Computed values

Ni3PdCo2Fe2 (Pmm2), +3% biaxial strain in the (001) plane
functional: r2SCAN+rVV10
N(E) within ~0.2 eV of E_F: 0.575 states/eV per atom
spin polarisation near the Fermi level: -57.05 %
highest spin moment of any atom: 3.212 Bohr magnetons

NbTa2C3 (P-6), on the lattice of Ta2NbN3
functional: GGA-PBE
N(E) within ~0.2 eV of E_F: 0.708 states/eV per atom

Cu3Co (Cmmm), +3% uniaxial strain along [100]
functional: GGA-PBEsol
N(E) within ~0.2 eV of E_F: 0.694 states/eV per atom
avg. Fermi velocity v_F: 3.333 10⁵ m/s
spin polarisation near the Fermi level: -51.28 %
highest spin moment of any atom: 1.356 Bohr magnetons
energy relative to the unstrained structure: 4.682 meV per atom
uniaxial stress σ (positive in tension): 4.686 GPa

WNb3S4Se4, nanosheet, +3% uniaxial strain in its plane, at right angles to a shortest lattice vector, other dimensions held
functional: WC
N(E) within ~0.2 eV of E_F: 0.635 states/eV per atom

NbTi3N4 (Pm-3m)
functional: GGA-PBEsol
N(E) within ~0.2 eV of E_F: 0.420 states/eV per atom
Hill shear modulus: 205.4 GPa
E_Hill: 504.9 GPa
second-order elastic constant C11: 717.0 GPa
second-order elastic constant C12: 107.1 GPa
second-order elastic constant C44: 156.9 GPa

Zn3SnS4 (P4/mmm)
functional: GGA-PBE
N(E) within ~0.2 eV of E_F: 0.161 states/eV per atom

CrNbSi (P-62m)
functional: GGA-PBEsol
N(E) within ~0.2 eV of E_F: 0.531 states/eV per atom

VInC2 (P3m1)
functional: GGA-PBE
remark: doubtful
N(E) within ~0.2 eV of E_F: 0.325 states/eV per atom

bcc iron
functional: GGA-PBEsol
N(E) within ~0.2 eV of E_F: 0.939 states/eV per atom
avg. Fermi velocity v_F: 4.112 10⁵ m/s
spin polarisation near the Fermi level: 46.69 %
Hill shear modulus: 101.9 GPa
E_Hill: 265.4 GPa
second-order elastic constant C11: 320.6 GPa
experiment: shear modulus 81.6 GPa (293 K), Young's modulus 205 GPa (polycrystal, mean of compiled measurements), C11 226 GPa (α, 298 K)

vanadium dioxide (VO2) (P4_2/mnm), on the lattice of SnO2
functional: PW91
N(E) within ~0.2 eV of E_F: 1.089 states/eV per atom
spin polarisation near the Fermi level: 100 %
highest spin moment of any atom: 1.107 Bohr magnetons

In2CO (P-6m2)
functional: GGA-PBE
N(E) within ~0.2 eV of E_F: 0.125 states/eV per atom

C54 TiSi2 (Fddd), +2% biaxial strain in the (001) plane, other dimensions held
functional: GGA-PBE
N(E) within ~0.2 eV of E_F: 0.375 states/eV per atom
energy relative to the unstrained structure: 10.81 meV per atom
average in-plane normal stress (+ tensile, − compressive): 6.083 GPa

PdCo3 (C2/m), no spin
functional: r²SCAN
N(E) within ~0.2 eV of E_F: 2.241 states/eV per atom
avg. Fermi velocity v_F: 2.076 10⁵ m/s

titanium(III) oxychloride (TiOCl), nanosheet
functional: GGA-PBEsol
N(E) within ~0.2 eV of E_F: 0.492 states/eV per atom

CoFeB2 (Amm2)
functional: r²SCAN
N(E) within ~0.2 eV of E_F: 0.545 states/eV per atom
avg. Fermi velocity v_F: 2.213 10⁵ m/s
spin polarisation near the Fermi level: -29.74 %
highest spin moment of any atom: 1.518 Bohr magnetons

NbBiPb2O6 (P4/mmm)
functional: GGA-PBEsol
N(E) within ~0.2 eV of E_F: 0.217 states/eV per atom

copper (Cu)
functional: GGA-PBEsol
N(E) within ~0.2 eV of E_F: 0.303 states/eV per atom
avg. Fermi velocity v_F: 10.73 10⁵ m/s
Hill shear modulus: 60.67 GPa
E_Hill: 162.9 GPa
second-order elastic constant C11: 214.6 GPa
second-order elastic constant C12: 151.7 GPa
experiment: shear modulus 48 GPa (fcc), Young's modulus 129.8 GPa (298 K, OFHC grade), C11 169 GPa, C12 122 GPa (cubic, single crystal, 298 K, adiabatic)

WPd2NiSi2 (P3m1)
functional: GGA-PBEsol
N(E) within ~0.2 eV of E_F: 0.636 states/eV per atom

Hf4CN2 (I-4m2), -2.25% uniaxial strain along [110]
functional: r²SCAN
N(E) within ~0.2 eV of E_F: 0.506 states/eV per atom
energy relative to the unstrained structure: 5.554 meV per atom
uniaxial stress σ (positive in tension): -6.114 GPa

AlMn3C (Pm-3m)
functional: GGA-PBE
N(E) within ~0.2 eV of E_F: 0.758 states/eV per atom
spin polarisation near the Fermi level: -41.74 %
highest spin moment of any atom: 1.346 Bohr magnetons
ħω_p (directional average): 3.378 eV
direction-averaged ρλ: 11.65 10⁻¹⁶ Ω m²
experiment: ordered moment 1.25 μB (perovskite type, for Mn)

PtCo2Fe (P2/m), +1.12% shear strain between [010] and [100]
functional: LDA
N(E) within ~0.2 eV of E_F: 0.988 states/eV per atom
avg. Fermi velocity v_F: 2.892 10⁵ m/s
spin polarisation near the Fermi level: -45.05 %
highest spin moment of any atom: 2.556 Bohr magnetons
energy relative to the unstrained structure: 0.615 meV per atom
shear stress: 1.492 GPa

TaAs (P63mc)
functional: GGA-PBEsol
N(E) within ~0.2 eV of E_F: 1.143 states/eV per atom
avg. Fermi velocity v_F: 3.983 10⁵ m/s

MoPt2-type Pt2V
functional: r²SCAN
N(E) within ~0.2 eV of E_F: 0.646 states/eV per atom
avg. Fermi velocity v_F: 4.943 10⁵ m/s

Fe4CdP4S (I4/mmm)
functional: PW91
N(E) within ~0.2 eV of E_F: 0.727 states/eV per atom
spin polarisation near the Fermi level: -14.37 %
highest spin moment of any atom: 1.075 Bohr magnetons